Computed values

Sc5InN6 (Cmmm) (-0.75% biaxial strain in the (100) plane) was studied in PET-OMAD-S (machine-learned potential), where its volume equals 11.3 Å³/atom. Within r²SCAN, MgZnO2 (P3m1) is found to have a lowest optical phonon at the zone centre (negative if imaginary) of 78.70 cm⁻¹, a mean electronic relative permittivity of 3.743, a long-wavelength refractive index (mean over directions) of 1.935 and a birefringence (extraordinary less ordinary index) of -0.026. ScInN2 (P-6m2) (+1.2% [0001] uniaxial strain) was studied in GGA-PBEsol, where its lowest optical phonon at the zone centre (negative if imaginary) equals 110.7 cm⁻¹. Within GLLB-SC, SnGe3Se8 (P-4) is found to have a hole mass (harmonic mean over directions) of 0.465 m_e. Zr2Nb2Si3Ge (Pm) was studied in GGA-PBEsol, where its volume equals 16.8 Å³/atom. Within GGA-PBE, BaSrZr2O6 (Pmm2) is found to have an electron effective mass of 0.52 m_e. Within MACE-MPA-0 (machine-learned potential), Ta2ZrCN2 (Pm) is found to have a volume of 12.3 Å³/atom. CaCu5-type LaCo5 (P6/mmm) was studied in GGA-PBEsol, where its magnetic moment equals 1.12 μB/atom. In experiments on it, the saturation moment per atom is 1.41 μB (4.2 K, magnetization). BiF3 (Fm-3m) was studied in GW (G0W0@PBE), where its computed smallest direct gap equals 5.878 eV. Within HSE, Cs2SnGeCl6 (P4/mmm) (8 GPa) is found to have a computed band gap of 0.00 eV. Within GGA-PBEsol, ScTaPd6 (P4/mmm) (+3% uniaxial strain along [110], other dimensions held) is found to have a mean distance to the nearest neighbour of 2.755 Å, a shortest distance from Ta to its first shell of neighbours of 2.750 Å and a longest distance from Ta to its first shell of neighbours of 2.855 Å. Within HSE, anatase TiO2 (I41/amd) is found to have a computed smallest direct gap of 3.993 eV. Experimentally, it has a smallest direct gap of 3.5 eV (anatase).